Simulation summary

KHg$_{2}$AlS$_{4}$ (space group I222) was studied in HSE06, where its volume equals 26.9 Å³/atom. ZrTi$_{3}$C$_{2}$S$_{2}$ (space group P3m1) was studied in r2SCAN, where its volume equals 13.2 Å³/atom. Within PBE0+SOC, ordered CaSe$_{0.5}$Te$_{0.5}$ (space group P$\bar{6}$m2) is found to have a volume of 36.2 Å³/atom. Experiment gives AgAlO2 (P63/mmc) a volume of 11.09 Å³/atom (diffraction). Within HSE06, α-silver aluminate is found to have a volume of 11.0 Å³/atom. In experiments on unstrained AgCNS (Pnnm), the volume is 20.16 Å³/atom (diffraction). Within PBEsol, AgCNS (space group Pnnm) ((001) biaxial strain, ε = +0.75%) is found to have a volume of 20.0 Å³/atom. CaCdCu$_{4}$O$_{6}$ (space group Pmm2) was studied in PBEsol, where its volume equals 11.9 Å³/atom. BaCaAg4Si4 (space group Cmmm) was studied in PBEsol, where its volume equals 19.8 Å³/atom. ordered Sc$_{0.5}$In$_{0.5}$N (space group Pmmm) was studied in PET-OMAD-S (machine-learned potential), where its volume equals 11.9 Å³/atom. N (nitrogen) (space group Cmcm) (-1.5% [010] uniaxial strain) was studied in rev-vdW-DF2 (remark: doubtful: two programs disagree under rev-vdW-DF2), where its volume equals 21.2 Å³/atom. Within r2SCAN+rVV10, RuNi$_{4}$Al$_{5}$ (space group P4/mmm) is found to have a volume of 12.0 Å³/atom. Within r2SCAN, Hf$_{3}$RhCu$_{2}$ (space group P4/mmm) is found to have a volume of 16.9 Å³/atom. Within HSE06, antiperovskite Sr$_{3}$SnO (space group Pm$\bar{3}$m) (+0.8% [001] uniaxial strain) is found to have a volume of 27.4 Å³/atom. Within rVV10, AlSiTe$_{3}$ (space group C2/m) ((001) biaxial strain, ε = +0.5%) is found to have a volume of 30.3 Å³/atom. In$_{2}$BiSbSe$_{4}$Te$_{2}$ (space group Cm) was studied in rVV10, where its volume equals 29.9 Å³/atom. Within mBEEF, Ti$_{6}$ZnAs$_{2}$ (space group P$\bar{6}$2m) is found to have a volume of 15.9 Å³/atom. Hf$_{4}$PtPd (space group P4/mmm) was studied in HSE06, where its volume equals 19.5 Å³/atom. Within PBEsol, HfGe (space group Cmcm) is found to have a volume of 17.8 Å³/atom. SnPtO4 (space group I41md) was studied in r2SCAN, where its volume equals 11.5 Å³/atom. Within PBEsol, MgTaNi2 (space group Fm-3m) is found to have a volume of 13.6 Å³/atom. scheelite-type BaWO4 (space group I41/a) was studied in PBEsol, where its volume equals 16.4 Å³/atom. CaMg$_{2}$N$_{2}$O$_{8}$ (space group P$\bar{3}$) was studied in r2SCAN+rVV10, where its volume equals 11.7 Å³/atom. Experiment gives AlN (P63mc) a volume of 10.43 Å³/atom (diffraction). AlN (space group F-43m) was studied in LDA, where its volume equals 10.3 Å³/atom. Ag2PtPd (space group P4/mmm) was studied in r2SCAN, where its volume equals 16.1 Å³/atom. MoCo$_{2}$Au$_{2}$ (space group P$\bar{3}$m1) was studied in OFR2, where its volume equals 14.4 Å³/atom. Ru$_{2}$PtAl$_{3}$ (space group P2/m) was studied in PBEsol, where its volume equals 13.4 Å³/atom. Rh$_{5}$Zn (space group P4/mmm) was studied in PET-OMat-S (machine-learned potential), where its volume equals 14.0 Å³/atom. Within TM, InBSb$_{2}$ (space group P$\bar{4}$m2) (+2% [100] uniaxial strain) is found to have a volume of 25.2 Å³/atom. TiHfB2 (space group Amm2) was studied in HSE06, where its volume equals 11.7 Å³/atom. Within r2SCAN+rVV10, InGa$_{3}$PSb$_{3}$ (space group P3m1) (+1% [0001] uniaxial strain) is found to have a volume of 27.9 Å³/atom. AlBiO$_{3}$ (space group C2/m) was studied in r2SCAN, where its volume equals 12.2 Å³/atom. Within PBEsol, MgHg$_{2}$SSe$_{2}$ (space group Cmc2$_{1}$) is found to have a volume of 26.6 Å³/atom. Within PET-OMAD-S (machine-learned potential), HfZrSc$_{2}$Ga$_{4}$Sb$_{4}$ (space group I4mm) is found to have a volume of 21.1 Å³/atom.